Compound  Space group  Case  observed  Theory  Remark  Result
ZnAl2SiN4  I-42m  -  -  hybrid DFT (HSE06)  -  heat of formation -1.18 eV atom⁻¹
divanadium pentoxide  Pnma  -  V2O5 (Pmmn): smallest direct gap 2.3 eV (powder, diffuse reflectance); V2O5 (orthorhombic, Pmmn): density 3.35 g/cm³ (theoretical density)  hybrid DFT (HSE06)  -  theoretical min. direct gap 3.39 eV; crystal density 2.83 g cm⁻³; formation energy with respect to competing phases 9 meV/atom
Ta₃VP₄  P6₃/mmc  (112̄0) surface  -  DFT (r2SCAN)  -  specific surface energy 2.48 J/m2
Ac₄O₅S  P3̄m1  -  -  r²SCAN+rVV10  -  magnetic moment per atom 0.00 μB per atom
ordered GeSe₀.₇₅S₀.₂₅  P1̄  (0 0 1) surface  -  the study of adsorption in HSE06+D4 (starting from r²SCAN+rVV10's structures)  -  CO adsorption energy (HSE06+D4) -0.15 eV
ordered Cs₀.₂₅Li₀.₇₅Pt₂Al₄  R3̄m  -  -  DFT (r2SCAN)  -  magnetic moment per atom 0.00 μB per atom
Sc₃Fe₅Co  P3̄m1  (202̄1) surface  -  DFT (r2SCAN)  -  specific surface energy 2.24 J/m2
SrBiAlTiO₆  R3  (112̄3) surface  -  DFT (r2SCAN)  -  specific surface energy 1.18 J/m2
MgAl₃C₂N  P6₃/mmc  -  -  r²SCAN+rVV10  -  magnetic moment per atom 0.00 μB per atom
CsNi₁₆Al₁₀Te₂  P4/mmm  -  -  DFT (r2SCAN)  -  area-weighted mean surface energy from the Wulff construction 0.61 J/m2; area fraction of the dominant facet family in the Wulff shape 71 %; particle flatness (Wulff model) 4.93; elongation of the Wulff shape 1; sphericity of the Wulff shape 0.61; 5 nm particle formation energy -0.454 eV atom⁻¹
Ba₅Ta₄O₁₅  P3̄m1  -  -  DFT (r2SCAN)  -  crystal density 7.93 g cm⁻³; formation energy with respect to competing phases -41 meV/atom; cohesive energy (E_coh) 6.81 eV atom⁻¹
KSnP  R3m  -  -  an optimally tuned hybrid with spin-orbit coupling  -  theoretical bandgap 1.73 eV
Ac₂Sn₂O₇  Fd3̄m  -  -  DD-r²SCANH with spin-orbit coupling  -  theoretical bandgap 4.85 eV
GeSi₂O₆  Pnma  -  -  r²SCAN+rVV10  -  interband spacing to the next-higher band at the electron band edge 0.14 eV; minimum splitting between the top two valence bands near the VBM 0.00 eV; minimum eigenvalue of the hole effective-mass tensor 1.24 m0; maximum eigenvalue of the hole effective-mass tensor 3.92 m0; energy separation between the VBM and the opposite-spin valence band edge 0.00 eV; VB1–VB2 splitting at the VBM 0.06 eV
Na3Ga(HPO4)(PO4)(OH)  C2/m  -  -  DFT (r2SCAN)  -  heat of formation -2.17 eV atom⁻¹
K₁₂(AsO₅)(AsO₄)₃  P1  -  -  r²SCAN+rVV10  -  elastic modulus 37 GPa
defect chalcopyrite HgGa2S4  I-4  -  volume 22.21 Å³/atom (diffraction)  DFT (r2SCAN)  -  volume per atom 22.9 Å³/atom
Ag₂CrVSe₄  Cm  -  -  r²SCAN+rVV10  the magnetic order is undecided  magnetic moment per atom 0.62 μB per atom
beryllium telluride  P6₃mc  (112̄0) surface  -  r²SCAN+rVV10  -  specific surface energy 0.56 J/m2
scandium(II) oxide  Fm3̄m  (1 1 1) surface  -  DFT-PBEsol  -  specific surface energy 1.42 J/m2
Ta₄Nb₃C₆  R3  -  -  DFT (r2SCAN)  -  shear modulus 179 GPa; elastic modulus 440 GPa
Zn₂GeTe₄  P3̄m1  (101̄3) surface  -  r²SCAN+rVV10  -  specific surface energy 0.23 J/m2
HfV₃MoOs  R3m  -  -  DFT (r2SCAN)  -  shear modulus 90 GPa; elastic modulus 238 GPa
BiCuO₂  P2₁/m  -  -  optB86b-vdW  -  magnetic moment per atom 0.00 μB per atom